Simulation summary

β-TeO2 (No. 61) by HSE06+D3 → computed bandgap 3.34 eV; vs observed: optical gap 3.7 eV (optical absorption)
Mn3AgAsTe2 (P4/nmm) by r²SCAN+rVV10 → atomic volume 24.4 Å³/atom
NaAuHfO3 (No. 74) by r2SCAN → heat of formation -2.25 eV atom⁻¹
BeInAl2SiN5 (No. 9), (010) face by r2SCAN → surface energy σ 1.95 J/m^2